Simulation summary

| Compound | Space group | Case | Theory | Result | expt. |
|---|---|---|---|---|---|
| fluorite-type AuGa2 | - | +2.4% [001] uniaxial strain, lateral dimensions fixed | WC | density of states within about 0.2 eV of the Fermi level 0.318 states/eV per atom; mean Fermi velocity 11.26 10⁵ m/s; energy relative to the unstrained cell 3.552 meV/atom; uniaxial stress, positive in tension 2.318 GPa | - |
| CrB-type BNi | - | - | WC | density of states within about 0.2 eV of the Fermi level 0.288 states/eV per atom; mean Fermi velocity 4.562 10⁵ m/s | - |
| bcc Na | - | [110], [001] shear strain component = +6.75% | r²SCAN | density of states within about 0.2 eV of the Fermi level 0.445 states/eV per atom; mean Fermi velocity 11.16 10⁵ m/s; Drude plasma energy (mean over directions) 6.121 eV; resistivity times mean free path, ρλ (mean over directions) 14.26 10⁻¹⁶ Ω m²; energy relative to the unstrained cell 2.340 meV/atom; shear stress 0.362 GPa | unstrained Na (Im-3m): plasma energy 5.7 eV (Drude fit to optical data) |
| hafnium carbide HfC | #225 | in the TiC lattice | RPBE+SOC | density of states within about 0.2 eV of the Fermi level 0.111 states/eV per atom | - |